DFT results

Formula, Symmetry, Case, experimental value, Functional, Remark, Result
C2 Ge1 Si1, R3m, -, -, B3LYP, -, computed electronic band gap 1.8 eV
Sn2Si7C, R3m, -, -, DFT-PBEsol, -, incompressibility 86 GPa
SrCO3 (strontium carbonate), R3m, +2% uniaxial strain along [1-100], "unstrained SrCO3 (Pnma): highest zone-centre phonon 1546 cm⁻¹ (298 K, Raman spectroscopy)", BEEF-vdW, without LO-TO splitting, top zone-centre optical mode 1394 1/cm
As1 Ga1 In1 N1, Pmn2_1, -, -, PET-OMAD-S (machine-learned potential), -, Hill-averaged shear modulus GH 45.30 GPa; E_VRH 116.4 GPa; maximum phonon frequency at Γ (simulation cell) 550.0 1/cm; Poisson's ratio (Hill) 0.285; Vickers hardness HV from an empirical formula 6.840 GPa; longitudinal wave velocity of the polycrystalline aggregate 4.973 km s⁻¹
SrAg2P4, I4/mmm, -, -, PET-MAD-S 1.6 (machine-learned potential), -, formation enthalpy -0.3 eV/atom
As2 Bi1 Ga4 P1, I-4, +0.8% biaxial strain in the (110) plane, -, hybrid DFT (HSE06), -, computed direct band gap 0.561 eV
Au1 Ca1 Zn2, R3m, -, -, PET-MAD-S 1.6 (machine-learned potential), -, mean atomic volume 21 A^3/atom
Cd1 S3 Te2 Zn4, P1, -, -, DFT (r2SCAN), -, total (electronic + ionic) dielectric constant 10
La1 P1 Se1 Sr1, R3m, -, -, DFT-PBEsol, without LO-TO splitting, top zone-centre optical mode 241 1/cm
1T-vanadium ditelluride, P-3m1, -3% biaxial strain in the (0001) plane, -, rVV10, without LO-TO splitting, top zone-centre optical mode 266 1/cm
C1 Mo1 Nb1 Sn1, P-3m1, -, -, PBEsol+SOC, -, DOS within ~0.2 eV of EF 0.576 states/eV per atom
Pb5 S1 Te4, R3m, -, -, hybrid DFT (HSE06), -, computed electronic band gap 1.0 eV
Ca1 Ga6 Zn1, P4/mmm, -, -, hybrid DFT (HSE06), without LO-TO splitting, top zone-centre optical mode 206 1/cm
Ba1 F3 Fr1, R3c, -, -, hybrid DFT (HSE06), -, computed direct band gap 7.223 eV
Ti2InN MAX phase, -, -, -, HSEsol, -, DOS within ~0.2 eV of EF 0.396 states/eV per atom
Ba1 Hf1 O8 V2, P-3m1, -, -, HSE06+BSE, -, lowest direct exciton binding energy 1.319 eV; first bright exciton energy EX 3.578 eV; BSE refractive index at 589 nm 2.020
B4 In1 P4 Sb1, I-4, on the lattice of GaB4P4Sb, -, hybrid DFT (HSE06), -, computed electronic band gap 1.7 eV
CuSn4, Ccce, -1% uniaxial strain along [010], -, DFT-PBEsol, -, lowest Γ-point phonon frequency excluding acoustic modes (imaginary reported as negative) 34.70 1/cm
Ag2 Ga1 Sr1, R-3m, -, -, SevenNet-0 (machine-learned potential), -, lowest Γ-point phonon frequency excluding acoustic modes (imaginary reported as negative) 55.04 1/cm
As3 Ba3 In2 P1, C2, at 3 GPa, -, hybrid DFT (HSE06), without LO-TO splitting, top zone-centre optical mode 323 1/cm
As2 Na1 O7 Y1, C2, -, -, v2-sregTM, -, computed direct band gap 4.157 eV
Ca1 F6 Na1 Rb2, Fm-3m, -, -, DFT-PBEsol, -, Hill-averaged shear modulus GH 13.62 GPa; E_VRH 36.03 GPa; elastic stiffness c11 71.85 GPa; elastic stiffness c12 14.78 GPa; elastic stiffness c44 7.89 GPa; Poisson's ratio (Hill) 0.322
Al1 Ga1 O3, R3m, at 1 GPa, "Al1 Ga1 O3 (alloy, R-3c): band gap 6.45 eV (film, XPS energy-loss onset)", M06-2X, -, computed electronic band gap 8.1 eV
Ga1 In4 N5, Imm2, -, -, r2SCAN+rVV10, doubtful: it includes the strain energy of another functional's geometry, formation enthalpy -0.2 eV/atom